Calculated properties

According to EAM (force field), Mg2Ni (space group Fm-3m) has a V/N of 22.2 Å3/atom. As measured, Mg2Ni (P6222) has a volume of 17.17 Å³/atom (diffraction).

At the r2SCAN+D3(BJ) level, CuSnO2 (space group C2/m) (-4.5% biaxial strain in the (010) plane) shows a V/N of 15.2 Å3/atom.

According to MACE-MPA-0 (machine-learned potential), Sr3Pb5O8 (space group Cm) has a V/N of 18.9 Å3/atom.

At the PBEsol level, LiLuCl4 (space group I4_1/a) (-1.2% biaxial strain in the (100) plane) shows a V/N of 20.8 Å3/atom.

According to PET-OMat-S (machine-learned potential), tetragonal CaTiO3 (space group I4/mcm) has a V/N of 11.5 Å3/atom. When CaTiO3 (I4/mcm) is measured, the volume is 11.76 Å³/atom (298 K, diffraction).

According to PBEsol, CoPt2Pd (space group P4/mmm) (spins parallel) has a V/N of 13.8 Å3/atom.

According to HSE06, Pt3Ni4Cu (space group I4/mmm) (at 15 GPa) (remark: doubtful) has a V/N of 12.3 Å3/atom.

At the r2SCAN level, In3BN2P2 (space group P3m1) (-3.6% biaxial strain in the (0001) plane) shows a V/N of 16.2 Å3/atom.